{"compound": "Pb2ZrTiO6", "space_group": "P4/mmm, no. 123", "method": "DFT (PBE)", "remark": "without LO-TO splitting", "top zone-centre optical mode [cm-1]": 708}
{"compound": "VFeSb", "space_group": "F-43m", "method": "MACE-MPA-0+D3(BJ) (machine-learned potential)", "remark": "without LO-TO splitting", "top zone-centre optical mode [cm-1]": 234}
{"compound": "Ga7BP8", "space_group": "Pm", "system": "on the lattice of Ga7BAs8", "method": "PET-OMAD-S (machine-learned potential)", "remark": "without LO-TO splitting", "top zone-centre optical mode [cm-1]": 516}
{"compound": "LiCoAl2", "space_group": "Fm-3m, no. 225", "method": "MACE-MPA-0 (machine-learned potential)", "remark": "without LO-TO splitting", "top zone-centre optical mode [cm-1]": 467}
{"compound": "wurtzite CdO", "space_group": "P63mc", "system": "+2% biaxial strain in the (0001) plane", "method": "r2SCAN meta-GGA", "remark": "without LO-TO splitting", "top zone-centre optical mode [cm-1]": 410, "observed": "unstrained CdO (rocksalt, Fm-3m): highest zone-centre phonon 262 cm⁻¹ (infrared measurements)"}
{"compound": "rock-salt ScSb", "space_group": "Fm-3m", "method": "DFT (PBEsol)", "remark": "without LO-TO splitting", "top zone-centre optical mode [cm-1]": 221}
{"compound": "γ-CuI", "method": "r2SCAN meta-GGA", "remark": "without LO-TO splitting", "top zone-centre optical mode [cm-1]": 130, "observed": "highest zone-centre phonon 133.3 cm⁻¹ (zinc blende (gamma), single crystal, 10 K, first-order Raman scattering)"}
{"compound": "perovskite-type RbNbO3", "space_group": "Amm2", "system": "+2.4% uniaxial strain along [001]", "method": "DFT (PBEsol)", "remark": "without LO-TO splitting", "top zone-centre optical mode [cm-1]": 631}
{"compound": "VMnCoAl", "space_group": "F-43m, no. 216", "system": "at the lattice parameters of NbMnCoAl", "method": "SevenNet-0 (machine-learned potential)", "remark": "without LO-TO splitting", "top zone-centre optical mode [cm-1]": 267}
{"compound": "AsInS2Te", "space_group": "Imm2, no. 44", "method": "DFT (PBE)", "remark": "without LO-TO splitting", "top zone-centre optical mode [cm-1]": 320}
{"compound": "InGaAlSb3", "space_group": "Imm2, no. 44", "method": "DFT (PBEsol)", "remark": "without LO-TO splitting", "top zone-centre optical mode [cm-1]": 316}
{"compound": "stannite Cu2HgSiTe4", "space_group": "I-42m", "system": "-2.4% biaxial strain in the (001) plane", "method": "DFT (PBEsol)", "remark": "without LO-TO splitting", "top zone-centre optical mode [cm-1]": 361}
{"compound": "La3YTi4O12", "space_group": "Im-3m, no. 229", "method": "PET-OMat-S (machine-learned potential)", "remark": "without LO-TO splitting", "top zone-centre optical mode [cm-1]": 656}
{"compound": "GaAlAsSb", "space_group": "P3m1, no. 156", "system": "+1% (0001) biaxial strain", "method": "DFT (PBEsol)", "remark": "without LO-TO splitting", "top zone-centre optical mode [cm-1]": 315}
{"compound": "RuNiSi2", "space_group": "P21, no. 4", "system": "under biaxial strain of +1.6% in the (100) plane, other dimensions fixed", "method": "DFT-LDA", "remark": "without LO-TO splitting", "top zone-centre optical mode [cm-1]": 428}
{"compound": "CdHgS2", "space_group": "P-6m2, no. 187", "method": "DFT-LDA", "remark": "without LO-TO splitting", "top zone-centre optical mode [cm-1]": 279}
{"compound": "BaSi", "space_group": "Cmcm", "method": "DFT (PBEsol)", "remark": "without LO-TO splitting", "top zone-centre optical mode [cm-1]": 349}
{"compound": "BaSnZr2O6", "space_group": "Pmm2, no. 25", "method": "SevenNet-l3i5 (machine-learned potential)", "remark": "without LO-TO splitting", "top zone-centre optical mode [cm-1]": 654}
{"compound": "MoTe2", "system": "freestanding sheet", "method": "DFT (PBE)", "remark": "without LO-TO splitting", "top zone-centre optical mode [cm-1]": 286}
{"compound": "Na2LiF3", "space_group": "P-3m1, no. 164", "system": "under biaxial strain of +2% in the (0001) plane, other dimensions fixed", "method": "PBEsol+D3(BJ)", "remark": "without LO-TO splitting", "top zone-centre optical mode [cm-1]": 513}
{"compound": "ZrAlN", "space_group": "P31m, no. 157", "method": "MACE-MPA-0 (machine-learned potential)", "remark": "without LO-TO splitting", "top zone-centre optical mode [cm-1]": 387}
{"compound": "PdPtSe2S2", "system": "freestanding sheet", "method": "optB88-vdW", "remark": "without LO-TO splitting", "top zone-centre optical mode [cm-1]": 400}
{"compound": "MgZnTe2", "space_group": "R3m, no. 160", "method": "SevenNet-l3i5 (machine-learned potential)", "remark": "without LO-TO splitting", "top zone-centre optical mode [cm-1]": 242}
{"compound": "Mg3Zn2CdS3Se3", "space_group": "P31m, no. 157", "system": "[0001] axis strained uniaxially by -1.2%", "method": "DFT (PBEsol)", "remark": "without LO-TO splitting", "top zone-centre optical mode [cm-1]": 344}